Simulation summary

Formula & Symmetry & System & measured & Theory & Remark & Result \\
\hline
ZnHfP2 & R3m & at 1 GPa & - & DFT (PBE) & - & lattice parameter a 4.040 Å; length of lattice vector c 19.23 Å; crystal density 5.604 g/cm³; average distance from each atom to its closest neighbor 2.429 Å; shortest Hf–X distance (X in the first shell) 2.430 Å; distance from hafnium to the furthest atom in its first coordination sphere 2.529 Å \\
ScCu2AlO4 & C2/m & - & - & DFT (PBEsol) & doubtful & hole effective mass (harmonic mean over directions) 5.774 mₑ \\
Hg7SSe6 & Imm2 & - & - & MACE-MPA-0 (machine-learned potential) & - & Voigt–Reuss–Hill shear modulus 13.08 GPa; isotropic Young's modulus in the Voigt–Reuss–Hill (VRH) scheme 35.42 GPa; Poisson's ratio (Hill) 0.353; v_L (polycrystal) 2.788 km/s; speed of sound (shear waves, polycrystal) 1.327 km/s; Θ_D (elastic) 142.3 K \\
CdZnO2 & P3m1 & +1.5% biaxial strain in the (0001) plane & - & r2SCAN meta-GGA & - & lattice parameter a 3.447 Å; length of lattice vector c 11.10 Å; crystal density 6.104 g/cm³; average distance from each atom to its closest neighbor 2.048 Å; shortest Zn–X distance (X in the first shell) 1.950 Å; distance from zinc to the furthest atom in its first coordination sphere 2.058 Å \\
R8 germanium & - & (0001) plane strained biaxially by +1% & - & DFT (PBE) & - & strain component in the direction normal to (0001) -0.612 % \\
Pb5SiC2 & P3m1 & (0001) plane strained biaxially by +1.5% & - & SevenNet-0 (machine-learned potential) & - & atomic volume 24.7 Å³/atom \\
Li2HgPb & P63/mmc & - & - & WC & doubtful & electronic DOS in a window of about ±0.2 eV centered on the Fermi energy 0.118 states/eV per atom \\
silver (Ag) & - & - & - & DFT (PBEsol) & - & electronic DOS in a window of about ±0.2 eV centered on the Fermi energy 0.276 states/eV per atom; ⟨v_F⟩ 13.86 10⁵ m/s \\
CdZnSc4O8 & F-43m & - & - & SevenNet-0 (machine-learned potential) & - & atomic volume 12.9 Å³/atom \\
rock-salt ScSb & Fm-3m & - & - & DFT (PBEsol) & - & DOS at the Fermi level 0.176 states/eV per atom; ⟨v_F⟩ 6.875 10⁵ m/s \\
La2ScAlO6 & P4/mmm & at 4 GPa & - & r2SCAN meta-GGA & - & relative volume change -2.022 % \\
LiTl & Fd-3m & - & - & AM05 & - & electronic DOS in a window of about ±0.2 eV centered on the Fermi energy 0.353 states/eV per atom; ⟨v_F⟩ 6.249 10⁵ m/s; elastic stiffness c11 23.22 GPa; elastic stiffness c12 30.36 GPa; elastic stiffness c44 14.47 GPa \\
zirconium silicon sulfide (ZrSiS) & P4/nmm & - & highest zone-centre phonon 347 cm⁻¹ (tetragonal PbFCl-type, single crystal, 300 K, Raman spectroscopy) & RPBE & without LO-TO splitting & highest phonon wavenumber at q = 0 (without LO–TO splitting) 337 cm-1 \\
K4NaCl5 & C2/m & -2% biaxial strain in the (001) plane & - & DFT (PBE) & - & calculated electronic band gap 5.07 eV \\
HgMn3Te4 & P-3m1 & spins alternating (10-10) planes & - & DFT-LDA & - & net magnetization 0.00 μB/atom \\
W4Ta3 & I4mm & on the lattice of W4Mo3 & - & DFT (PBEsol) & - & electronic DOS in a window of about ±0.2 eV centered on the Fermi energy 0.702 states/eV per atom \\
ZrS2 & - & sheet, -1.5% biaxial strain in its plane & - & HSE06@PBE & - & calculated electronic band gap 1.98 eV \\
yttrium scandate (YScO3) & P2/m & (001) plane strained biaxially by -0.5% & unstrained YScO3 (perovskite, Pnma): density 4.931 g/cm³ (from unit-cell volume) & DFT (PBE) & - & lattice parameter a 5.773 Å; b-axis length 3.569 Å; length of lattice vector c 6.100 Å; crystal density 4.807 g/cm³; average distance from each atom to its closest neighbor 2.151 Å; shortest O–X distance (X in the first shell) 2.029 Å \\
Cs4CuNiF8 & P4/mmm & - & - & PBE+U & - & calculated lowest unoccupied minus highest occupied band energy on the Brillouin-zone sampling grid (can exceed the band gap, 0 if smaller than 0.1 eV) 0.19 eV \\
Pb2ZrSnO6 & Fm-3m & - & - & r2SCAN meta-GGA & - & crystal density 8.555 g/cm³; average distance from each atom to its closest neighbor 2.221 Å; lattice parameter a 8.239 Å; mean distance d_avg of the 12 nearest atoms from the Pb site 2.913 Å \\
B2 NbRu & - & - & - & PBE+rVV10L & doubtful: it includes the strain energy of another functional's geometry & heat of formation -0.12 eV atom⁻¹ \\
Ba3SrZr2O8 & Amm2 & -1.5% axial strain in the [001] direction & - & GLLB-SC & doubtful & electron effective mass m* 0.63 mₑ \\
Sr2CrSnO6 & Fm-3m & - & - & DFT (PBEsol) & - & electronic DOS in a window of about ±0.2 eV centered on the Fermi energy 0.431 states/eV per atom; electron spin polarization in an energy window around E_F 100 %; maximum site-projected spin moment 1.898 Bohr magnetons \\
Li3CrFe2O6 & C2/m & - & - & r2SCAN meta-GGA & - & calculated lowest unoccupied minus highest occupied band energy on the Brillouin-zone sampling grid (can exceed the band gap, 0 if smaller than 0.1 eV) 1.03 eV \\